Calculated properties

- RaAsH (space group R3m): TM volume 27.8 Å³ per atom
- CsRb3Mg4Bi4 (space group I4mm): r2SCAN volume 36.8 Å³ per atom
- AgZn2InO4 (space group I-42m), -3% uniaxial strain along [110]: r2SCAN+D4+SOC volume 13.5 Å³ per atom
- BaLu2Se4 (space group Fd-3m): PBEsol volume 31.6 Å³ per atom; vs experiment: BaLu2Se4 (Pnma): volume = 27.54 Å³/atom (293 K, diffraction)
- ordered Ge0.625Si0.375 (space group R3m): HSE06 volume 21.8 Å³ per atom
- HfZr2SiO8 (space group I-42m), pressure: 10 GPa: MACE-MPA-0 (machine-learned potential) volume 10.6 Å³ per atom
- Cs6OTe2 (space group Fm-3m): HSE06 volume 43.8 Å³ per atom
- Mg4YSc3Ir2 (space group Amm2): vdW-DF-cx volume 21.2 Å³ per atom
- face-centered cubic gold: EAM (force field) volume 17.9 Å³ per atom; vs experiment: volume = 16.96 Å³/atom (diffraction)
- Mg3ZnO4 (space group P4/mmm), -1.5% uniaxial strain along [100]: rigid-ion Morse (force field) volume 9.3 Å³ per atom
- Zn6MgS6Se (space group R3m): HSE06 volume 20.8 Å³ per atom
- BaCuGe3 (space group I4mm): rev-vdW-DF2 volume 22.3 Å³ per atom
- KNaIn2I3Br (space group Pm): PBEsol volume 37.8 Å³ per atom
- Nb2AuC (space group R-3m), +1.5% (10-10) biaxial strain: LDA volume 14.7 Å³ per atom
- Ta2WSnSe8 (space group P3m1): r2SCAN+rVV10 volume 22.7 Å³ per atom
- ScZn2SbO6 (space group R3), +1.2% uniaxial strain along [0001]: r2SCAN volume 11.2 Å³ per atom
- Cs2SrCaI2Br4 (space group I4/mmm): vdW-DF-cx volume 40.8 Å³ per atom
- LaCoNiAs2 (space group I-4m2), -2% strain applied along the [001] axis: r2SCAN (remark: doubtful: it relaxed to a cell whose proportions differ from the given one's by over 8%) volume 17.6 Å³ per atom
- lead sulfide (space group P4/nmm): rVV10 volume 27.0 Å³ per atom; vs experiment: PbS (Fm-3m): volume = 26.06 Å³/atom (250 K, diffraction)
- Ti2Sn (space group P63/mmc), +3% biaxial strain in the (0001) plane: r2SCAN+SOC volume 19.1 Å³ per atom; vs experiment: unstrained Ti2Sn (P63/mmc): volume = 17.81 Å³/atom (diffraction)
- AgCuAlGaTe4 (space group I-4): PBE0 volume 29.1 Å³ per atom
- Ca2ZnO3 (space group C2/m): Hartree-Fock volume 12.7 Å³ per atom
- β-silicon nitride, +1.5% (0001) biaxial strain: LDA volume 10.5 Å³ per atom; vs experiment: unstrained Si3N4 (P63/m): volume = 10.39 Å³/atom (150 K, diffraction)
- Zr3Co2In3 (space group P-62m): PBEsol volume 18.3 Å³ per atom